First-principles data

Q: What does r2SCAN give for Cu3Pt [R-3m]?
A: The volume is 12.8 Å^3/atom.

Q: What does r2SCAN+D3(BJ) give for Au1 B1 S2 [I-42d]?
A: The ΔE_f is -0.20 eV per atom.

Q: What does r2SCAN give for LiAlS2O8 [C2/m]?
A: The static dielectric constant ε_0 is 15.6.

Task: estimate the PBEsol result for ordered Mg0.75Cd0.25O [Pmmm].
Answer: calculated electronic band gap 1.80 eV

Q: What does optPBE-vdW give for ordered In0.8Al0.2N [R3m]?
A: The lowest zone-center optical phonon frequency (negative if imaginary) is 54.12 cm-1.

Task: estimate the HSE12 result for PbSi3CGe3 [R3m].
Answer: calculated electronic band gap 0.00 eV

Task: estimate the PBEsol+D3 result for Ag4CuAu3P4 [I-42m] (remark: doubtful: it includes the strain energy of another functional's geometry).
Answer: ΔE_f 0.19 eV per atom

Task: estimate the BLYP result for ordered PbSe0.8Te0.2 [C2/m].
Answer: calculated electronic band gap 0.74 eV

Q: What does vdW-DF2 give for the silver indium telluride AgInTe2 [I-42m] (under biaxial strain of +1% in the (110) plane)?
A: The volume is 40.7 Å^3/atom.
As measured, unstrained AgInTe2 (I-42d) has a volume of 33.02 Å³/atom (diffraction).

Q: What does HSE06 give for RbMgSbI6 [P312] (at 2 GPa)?
A: The calculated minimum vertical band gap is 2.954 eV.

Task: estimate the PBEsol result for the Ag-Pd-Pt compound Ag2PdPt5 [Amm2].
Answer: volume 15.3 Å^3/atom

Task: estimate the r2SCAN result for Cs2KLa3Te6 [C2/m].
Answer: volume 42.7 Å^3/atom